MnPt3, (111)-oriented slab, about 9 Å thick, with Ta for the outermost Mn by PBEsol -> vacuum work function 5.55 eV
InGaS2Te (010) (Imm2), 11.2 Å film by HSE06 (remark: doubtful: the cell's symmetry or starting geometry may have kept it from a lower structure) -> vacuum work function 5.61 eV
ordered WSi1.5Ge0.5 (010) (Amm2), 9.1 Å film by r2SCAN -> vacuum work function 4.36 eV
MoSi2-type Cr2Al (110), 8.4 Å film by LDA (remark: doubtful) -> vacuum work function 5.09 eV
Ru (0001), 4.2 Å film by MS2 -> vacuum work function 5.11 eV; vs experiment: work function 5.4 eV ((0001) face)
orthorhombic PdSi (010), 10.4 Å film by PBEsol -> vacuum work function 4.76 eV
PdTeSe (11-20) (P3m1), 7.8 Å film by PBE -> vacuum work function 4.67 eV
BaSi (001) (Cmcm), 22.5 Å film by LDA -> vacuum work function 2.17 eV
rock-salt InTe (001), 9.4 Å film by r²SCAN+SOC -> vacuum work function 4.44 eV
SrGa2Al2 (010) (C2/m), 8.8 Å film by PBEsol -> vacuum work function 3.82 eV
NaCl-type SnSe (110), 10.5 Å film by r2SCAN -> vacuum work function 4.11 eV; vs experiment: SnSe (Pnma): work function 3.9 eV
CoAg2Cu (110) (P4mm), 7.7 Å film by PBE -> vacuum work function 4.32 eV